Q: What does r2SCAN+U give for MnHfSb$_2$O$_8$ (space group Cmmm)?
A: The incompressibility is 191 GPa.

Task: estimate the r²SCAN result for BiGaF$_6$ (space group R$\bar{3}$).
Answer: incompressibility 20 GPa

Task: estimate the r²SCAN result for TiCo$_3$Al$_2$ (space group Cmmm).
Answer: incompressibility 173 GPa

Q: What does r²SCAN give for Ag7Al (space group Fm-3m)?
A: The incompressibility is 108 GPa.

Q: What does r2SCAN+rVV10 give for Mg$_3$MnSe$_4$ (space group P$\bar{4}$3m)?
A: The incompressibility is 52 GPa.

Q: What does r²SCAN give for V$_2$RuIr (space group P2$_1$/m)?
A: The incompressibility is 266 GPa.

Task: estimate the r²SCAN result for Ba2ZnGa3 (space group Cm).
Answer: incompressibility 34 GPa

Q: What does r²SCAN give for Mg2Co3Ga (space group P63/mmc)?
A: The incompressibility is 117 GPa.

Q: What does r²SCAN give for BaCu2GeS4 (space group P3121)?
A: The incompressibility is 63 GPa.

Task: estimate the r²SCAN result for AuRh2S4 (space group Fd-3m).
Answer: incompressibility 121 GPa

Task: estimate the r2SCAN+rVV10 result for C6H8Cl2N4S2 (space group P21/c).
Answer: incompressibility 18 GPa

Task: estimate the r²SCAN result for SrCr6S8 (space group R-3).
Answer: incompressibility 57 GPa

Q: What does r²SCAN give for tetragonal KN$_3$?
A: The incompressibility is 24 GPa.
In the lab, KN3 (I4/mcm) shows a bulk modulus of 18.6 GPa (powder, X-ray equation of state).

Q: What does r²SCAN give for Zr2WGe2 (space group P4/mbm)?
A: The incompressibility is 170 GPa.

Q: What does r²SCAN give for Mg4Zr3 (space group I4/mmm)?
A: The incompressibility is 60 GPa.

Q: What does r2SCAN+rVV10 give for RbAuS (space group Cmcm)?
A: The incompressibility is 21 GPa.

Q: What does r²SCAN give for HoRu2Ge2 (space group I4/mmm, No. 139)?
A: The incompressibility is 151 GPa.

Task: estimate the r²SCAN result for La$_2$Pd$_6$As (space group R$\bar{3}$m).
Answer: incompressibility 120 GPa

Q: What does r2SCAN+rVV10 give for C$_{10}$H$_9$AgF$_3$N$_3$O$_3$S (space group P$\bar{1}$)?
A: The incompressibility is 16 GPa.

Task: estimate the r2SCAN+rVV10 result for BiGaTe$_2$ (space group R$\bar{3}$m).
Answer: incompressibility 39 GPa

Task: estimate the r²SCAN result for Sr$_2$Pt$_4$Si$_2$As (space group I$\bar{4}$m2).
Answer: incompressibility 114 GPa

Q: What does r²SCAN give for Co8RhS8 (space group Fm-3m)?
A: The incompressibility is 116 GPa.

Q: What does r²SCAN give for Y$_8$C$_3$OS$_4$ (space group R$\bar{3}$m)?
A: The incompressibility is 113 GPa.

Task: estimate the r²SCAN result for Zn2SnF6 (space group P-31m).
Answer: incompressibility 77 GPa